Simulation summary

With vdW-DF-cx, we obtain for I substituting for Se (next to 3 Mo) in WMoS2Se2 in P3m1 (1 in every 8 substituted) (remark: doubtful: it includes the strain energy of another functional's geometry) a substitutional energy of 1.31 eV.
With PBE, we obtain for a (100)-oriented surface of IrCoNiSi6 in I4mm (3.9 Å thick) a theoretical band gap E_g of 0.00 eV.
With PBE, we obtain for a (100)-oriented surface of W4BO in I-4m2 (4.4 Å thick) an average nearest-neighbour interatomic distance of 2.108 Å, a film thickness (nucleus to nucleus) of 3.455 Å and a closest atom–atom distance of 2.004 Å.
With PBEsol, we obtain for a (110)-oriented surface of anatase (TiO2) (6.7 Å thick) an electron affinity of 4.29 eV. Measurements on TiO2 (anatase, I41/amd) find an electron affinity of 4.1 eV (conduction band minimum relative to vacuum).
Calculations on a (110)-oriented surface of AlAs (4.0 Å thick) with PBE yield a theoretical minimum vertical band gap of 2.118 eV. In experiments on bulk AlAs (F-43m), the smallest direct gap is 3.13 eV.
With PBE, we obtain for a sheet of Ge4SeS3 an electron affinity of 3.12 eV.
Calculations on the (001) surface of IrSi in P213 (7.1 Å film) with r2SCAN yield a workfunction of 4.74 eV. In the lab, IrSi (Pnma) shows a work function of 5.08 eV (photoemission in UHV).
Calculations on Ba4Zr2SnPbO12 in I4/mmm with vdW-DF-C09 (remark: doubtful: it includes the strain energy of another functional's geometry) yield a ΔE_mix vs. P4/mmm Ba2ZrPbO6 and P4/mmm Ba2ZrSnO6 of -1.401 meV atom⁻¹.
Calculations on a sheet of InGa5Te6 in Cm (1 layer) with PBE+D3(BJ) yield a valence band maximum below the vacuum level of 5.32 eV.
Calculations on a sheet of NbS2 with PBE yield a cell parameter a of 3.374 Å and a geometric thickness (center to center of the outermost atoms) of 3.080 Å.
With PBE+D3, we obtain for a neutral vacancy on the Cu sublattice (5-fold site) in SrCu2Sb2 in P4/nmm (30 atoms per supercell, pure elements as reference) (remark: doubtful: it includes the strain energy of another functional's geometry) a formation energy of 0.09 eV.
With PBEsol, we obtain for Al6VGaO12 in R3 a density ρ of 4.426 g/cm³, an average nearest-neighbour interatomic distance of 1.871 Å, a cell parameter a of 4.833 Å, a length of lattice vector c of 26.40 Å, a mean bond length at the Ga site for 6-fold coordination of 2.002 Å and a mean bond length at the V site for 6-fold coordination of 2.001 Å.